Calculated properties

According to r²SCAN, ScCuIn2 [I4/mmm] has a magnetic moment of 0.00 μB/atom.
At the r²SCAN level, monoclinic Nb2Ca3O8 [C2/m] shows a magnetic moment of 0.00 μB/atom.
According to r²SCAN, orthorhombic Ta2HfN4 [Cmcm] has a magnetic moment of 0.00 μB/atom.
According to r²SCAN, tetragonal Ti2BaAs2O [P4/mmm] has a magnetic moment of 0.00 μB/atom.
At the r2SCAN+rVV10 level, orthorhombic Al2Se2S [Imm2] shows a magnetic moment of 0.00 μB/atom.
According to r²SCAN, B1 lithium chloride has a magnetic moment of 0.00 μB/atom.
At the r²SCAN level, orthorhombic W2O11P2 [Pnma] shows a magnetic moment of 0.00 μB/atom.
According to r2SCAN+D4, monoclinic BiLiBr4 [C2/m] has a magnetic moment of 0.00 μB/atom.
According to r2SCAN+U, NiZrO3 [R-3] has a magnetic moment of 0.00 μB/atom.
According to r²SCAN, orthorhombic Ga6Fe6Y [Immm] has a magnetic moment of 1.01 μB/atom. In experiments on Ga6Fe6Y (alloy, I4/mmm), the saturation moment per atom is 0.6615 μB (magnetization).
According to r2SCAN+rVV10, Sr9Sn3O2 [P-3m1] has a magnetic moment of 0.00 μB/atom.
At the r2SCAN+rVV10 level, orthorhombic CuC6O2NH4 [Fdd2] shows a magnetic moment of 0.00 μB/atom.
At the r²SCAN level, orthorhombic NiDyGe [Pnma] (remark: 4f moments left out) shows a magnetic moment of 0.00 μB/atom.
According to r²SCAN, Mo3P [I-42m] has a magnetic moment of 0.00 μB/atom.
According to r2SCAN+rVV10, triclinic MoZrO4 [P-1] has a magnetic moment of 0.00 μB/atom.
At the r²SCAN level, orthorhombic AlRh2Y2 [Immm] shows a magnetic moment of 0.00 μB/atom.
At the r2SCAN+rVV10 level, LaRhS3 [Pnma] shows a magnetic moment of 0.00 μB/atom.
At the r²SCAN level, trigonal Pa2PrO6 [P-3m1] (remark: 4f moments left out; the magnetic order is undecided) shows a magnetic moment of 0.11 μB/atom.
At the r²SCAN level, Sr3Ir2O7 [P2/c] shows a magnetic moment of 0.00 μB/atom.
According to r2SCAN+rVV10, orthorhombic Fe2YSiC [Cmcm] has a magnetic moment of 0.00 μB/atom.
At the r²SCAN level, LiFe2P2 [I4/mmm] shows a magnetic moment of 0.35 μB/atom.
At the r²SCAN level, rhombohedral Zr8O3N2 [R-3m] shows a magnetic moment of 0.00 μB/atom.
At the vdW-DF3-opt2 level, trigonal SbTe [P-3m1] shows a magnetic moment of 0.00 μB/atom.
At the GGA-PBEsol level, hexagonal Sn2Al6Co [P-62m] shows a magnetic moment of 0.00 μB/atom.